1. La2InGa (P4/mmm): DFT-HSE06 calculated band gap 0.0 eV
2. TiFePt₂ (No. 139): PET-OMat-S (machine-learned potential) volume 14 Å³ per atom
3. Y₄AuGaO (No. 11), V(Y) (q = 0) (next to 1 Au and 1 O), 28-atom cell, chemical potentials of the pure elements: DFT-HSE06 (remark: doubtful: it includes the strain energy of another functional's geometry) formation energy 3.1 eV
4. CdZnSe2 (Pmn21), (100) surface, 8.2 Å film: DFT-r2SCAN surface energy 0.3 J/m²
5. spinel zinc gallate (No. 227): GW (G₀W₀@r²SCAN) calculated widest gap near the Fermi level 4.650 eV, calculated gap between filled and empty levels 4.650 eV
6. Li₂Cd₂Ti (No. 83): DFT-r2SCAN (remark: doubtful) volume 18 Å³ per atom
7. Fe₆CSi₂ (No. 189): PBEsol+DMFT largest lasting moment of a d shell in the paramagnet 1.438 μB, largest instantaneous moment of a d shell 2.093 μB
8. MnN (manganese mononitride) (No. 87), (110) face, 10.5 Å thick: DFT-r2SCAN surface energy 1.0 J/m²
9. V2O3 (C2/m), (100) surface, 5.0 Å film: HSEsol (remark: doubtful: it includes the strain energy of another functional's geometry) surface energy 1.0 J/m²
10. CaSnO₃ (calcium stannate) (No. 148), Bi(Ca), 1 of 8 replaced: TASK calculated widest gap near the Fermi level 4.119 eV, calculated gap between filled and empty levels 0.000 eV [lab value: undoped CaSnO3 (R-3): band gap = 4.4 eV (powder, optical absorption)]
11. NaTlO₂(101) (No. 141), 8.5 Å thick: DFT-HSE06 mean distance to the nearest neighbour 2.146 Å, distance between the film's outermost nuclei 7.401 Å, shortest distance between two atoms 2.035 Å
12. Fe₂Co(001) (No. 69), 17.8 Å thick: PET-OMat-S (machine-learned potential) surface energy 2.5 J/m²
13. Ge₂SnF₈ (No. 12): DFT-HSE06 calculated band gap 4.7 eV
14. TiTaRu₆ (No. 123), Pd(Ru) (next to 8 Ru and 4 Ti), 1 of 24 replaced: TM density of states within about 0.4 eV of the Fermi level 1.132 states/eV per atom
15. MgSn₂O₃ (No. 59), V(Sn) (q = 0), 24-atom cell, chemical potentials of the pure elements: HSE06+D3(BJ) (remark: doubtful: it includes the strain energy of another functional's geometry) formation energy 2.4 eV
16. Sr₂RhNi₃Sb₄ (No. 115), V(Ni) (q = 0) (5-fold site), 30-atom supercell: DFT-r2SCAN density of states within about 0.4 eV of the Fermi level 0.585 states/eV per atom
17. CaAu4P2 (P42/mnm): DFT-PBEsol density of states within about 0.4 eV of the Fermi level 0.211 states/eV per atom
18. Al4NPAs2 (Pmm2), O substituting for N, 1 in 4: DFT-r2SCAN density of states within about 0.4 eV of the Fermi level 0.081 states/eV per atom
19. KBiS2 (P-3m1), neutral Bi vacancy, 36-atom cell: DFT-r2SCAN mean outward shift of the defect site's first shell of neighbours 0.128 Å, largest shift of a host atom 0.350 Å
20. La₃Ru₂Sn₇ (No. 10): rMS-RPBEl density of states within about 0.4 eV of the Fermi level 0.607 states/eV per atom
21. NiCu₅ (No. 164): DFT-r2SCAN lattice constant a 2.509 Å, lattice constant c 12.36 Å, density 9.273 g/cm³, mean distance to the nearest neighbour 2.500 Å, shortest distance between two atoms 2.490 Å
22. V₄ZnC₂S(11-20) (No. 187), 7.5 Å thick: DFT (LDA) (remark: doubtful: it includes the strain energy of another functional's geometry) surface energy 2.8 J/m²
23. Ti₅TaC₅ (No. 2): SCAN+rVV10 density of states within about 0.4 eV of the Fermi level 0.343 states/eV per atom
24. InGeTe₃ (No. 148), sheet, thickness 1 layer: r²SCAN+D3(BJ) cleavage energy 0.3 J/m²
25. NdCoAsO (No. 129): PBEsol+U net magnetic moment 0.9 μB per atom
26. BaEr₂NiO₅ (No. 71): TASK net magnetic moment 0.9 μB per atom
27. ScPd₂Ga(110) (No. 225), 11.1 Å thick: DFT-PBEsol density of states within about 0.2 eV of the Fermi level 0.581 states/eV per atom
28. In₃Ga₄AlP₈ (No. 6): DFT (LDA) calculated widest gap near the Fermi level 0.878 eV, calculated gap between filled and empty levels 0.878 eV
29. YAuSi(10-10) (No. 189), 6.0 Å thick: DFT-PBEsol work function 3.2 eV
30. CsNa₂H₂F (No. 71), V(F) (q = 0), 30-atom cell, chemical potentials of the pure elements: DFT-PBEsol formation energy 5.9 eV
31. Sb₂Te₂Se₃ (No. 12): SCAN+rVV10 mean electron effective mass 0.17 electron masses
32. CoPt3 (I4/mmm): vdW-DF2 density of states within about 0.4 eV of the Fermi level 1.317 states/eV per atom, spin polarisation near the Fermi level -23.96 %, largest spin moment on one atom 1.770 μB [lab value: CoPt3 (Pm-3m): ordered moment = 1.64 μB (for Co, polarized neutron diffraction)]